| Compound | Symmetry | System | Method | Remark | Result | lab value |
|---|---|---|---|---|---|---|
| AlMg2AgTe4 | I-42m | - | hybrid DFT (HSE06) | - | theoretical bandgap energy 2.64 eV | - |
| rhombohedral dibismuth tritelluride | - | temperature: 300, bands: hse06, carriers: holes, doping: 19 | phonons at Γ and the response to a field (r²SCAN+rVV10) | - | ε_static as supplied to AMSET 73.5; effective polar optical phonon energy 16 meV | - |
| Hf3OS5 | P2_1/m | - | r²SCAN+rVV10 | - | net magnetic moment μ 0.00 μ_B/atom | - |
| ZrMnCl4 | P3m1 | - | r²SCAN+U+rVV10 | - | theoretical bandgap energy 1.19 eV | - |
| Al2ScN3 | Cmc2_1 | - | DFT (r2SCAN) | - | hydrostatic piezoelectric charge coefficient 5.6 pC/N; minimum principal strain per unit electric field along the polar axis -7.5 pC/N; maximum shear-mode piezoelectric charge coefficient 21.5 pC/N; largest squared coupling factor of the thickness-shear mode 21.8 %; sensor FOM (clamped thin film) 15.3 GV/m | - |
| B2CN | Pmma | - | DFT (r2SCAN) | - | current spin polarization P (majority minus minority) 0.00 %; minimum plasma frequency over all directions 1.14 eV; highest Drude plasma frequency along any direction 7.22 eV; resistivity–MFP product 16.2 10⁻¹⁶ Ω m²; resistivity × electron MFP, best axis 10.4 10⁻¹⁶ Ω m²; ρ × λ (worst-case axis) 298.6 10⁻¹⁶ Ω m² | - |
| Hf4TaReTe4 | Cmmm | - | r²SCAN+rVV10 | - | shear modulus G 34 GPa; tensile modulus 86 GPa | - |
| Heusler AlTiRu2 | Fm-3m | - | DFT (r2SCAN) | - | calculated density 8.30 g/cm3; decomposition energy ΔE_d (compound minus competing phases) -3 meV per atom; cohesive energy 6.05 eV atom⁻¹; density of states at the Fermi energy 0.88 per eV per atom | - |
| CuTlO | C2/c | temperature: 300 | Boltzmann equation in PET-OMat, on a structure that the potential relaxed and DFT didn't | - | mean frequency-normalised phonon linewidth at 300 K from MLIP-based Boltzmann transport 21.12 % | - |
| SnGa4O8 | C2/m | - | hybrid DFT (HSE06) | - | theoretical bandgap energy 4.06 eV | - |
| scandium monoselenide (ScSe) | P6_3/mmc | spin-orbit: if heavy | phonons alone in r²SCAN, at 300 K | - | phonon contribution to the electrical resistivity at 300 K at the r2SCAN level, with any spin-orbit coupling (SOC) correction included 34.33 μΩ·cm; electron λ_mfp (300 K, r2SCAN, any SOC correction applied) 5.1 nm | - |
| Mg6LuKS8 | R-3m | - | Boltzmann equation in r²SCAN | - | r2SCAN BTE coherent share of κ_lat at 300 K 2.00 %; lattice thermal conductivity anisotropy κ_max/κ_min at 300 K (r2SCAN) 5.3; minimum over directions of the r2SCAN lattice thermal conductivity (LTC) at 300 K 2.47 W/(m K); average frequency-normalised phonon broadening at 300 K at the r2SCAN level 1.0 %; orientation-averaged phonon thermal conductivity at 300 K from r²SCAN Boltzmann transport calculations 9.59 W/(m K) | - |
| Gd2S3-type yttrium sesquioxide | - | - | DFT (r2SCAN) | - | mean atomic volume 12.8 Å³/atom | Y2O3 (Ia-3): volume = 14.87 Å³/atom (diffraction) |
| TaHfPS | Imm2 | - | DFT (r2SCAN) | - | mean atomic volume 16.4 Å³/atom | - |
| KBaFeWO5F | Imm2 | - | r²SCAN+U | - | maximum local magnetic moment 3.49 μ_B; saturation magnetization 0.00 T; energy of the lowest non-ferromagnetic order relative to the ferromagnetic state -4 meV per magnetic atom | - |
| ScGeSi | Cmcm | - | DFT (r2SCAN) | - | calculated density 4.58 g/cm3; decomposition energy ΔE_d (compound minus competing phases) 76 meV per atom; density of states at the Fermi energy 0.38 per eV per atom | - |
| Ca2Pd6P | Fm-3m | - | DFT (PBEsol) | - | mean atomic volume 16.9 Å³/atom | - |
| Ga3Mg7 | P6_3mc | - | DFT (r2SCAN) | - | mean atomic volume 21.0 Å³/atom | - |
| RbAsOF2 | P2_12_12_1 | - | DFT (r2SCAN) | - | formation energy per atom -2.23 eV atom⁻¹ | - |
| TaLi8O6 | P-1 | - | hybrid DFT (HSE06) | - | birefringence Δn (λ = 193 nm, HSE06 bands) 0.187; HSE06 refractive index at 193 nm 2.21 | - |
| CoZnSe2 | P-4m2 | temperature: 300 | DFT (r2SCAN) | without scattering by spins | max. principal κ_L (300 K, BTE, r2SCAN) 22.11 W/(m K); average lattice thermal conductivity κ_L at 300 K without isotope scattering (Boltzmann transport equation, r2SCAN) 22.53 W/(m K); κ_ph,a (300 K, r2SCAN BTE) 22.11 W/(m K); lattice thermal conductivity along the b axis at 300 K (BTE, r2SCAN) 22.11 W/(m K); lattice thermal conductivity κ_L in the c direction at 300 K from the phonon BTE with the r2SCAN functional 20.08 W/(m K) | - |
| PdNiCs4SbP3 | Imm2 | - | Boltzmann equation in r²SCAN | - | r2SCAN BTE coherent share of κ_lat at 300 K 39.40 %; max/min LTC anisotropy at 300 K (DFT-r2SCAN + BTE) 1.57; κ_lat along the lowest-conductivity axis (T = 300 K, BTE, r²SCAN) 0.22 W/(m K); mean relative phonon linewidth at 300 K (BTE, r2SCAN) 5.03 %; lattice thermal conductivity (κ_xx + κ_yy + κ_zz)/3 at 300 K in r2SCAN 0.29 W/(m K) | - |
| Pb3Ag | P4/mmm | - | r²SCAN+rVV10 | - | calculated density 11.34 g/cm3; decomposition energy ΔE_d (compound minus competing phases) 47 meV per atom; cohesive energy 3.07 eV atom⁻¹; density of states at the Fermi energy 0.38 per eV per atom | - |
| Zr2ScN3 | I4/mmm | - | DFT (r2SCAN) | - | bulk modulus K 249 GPa | - |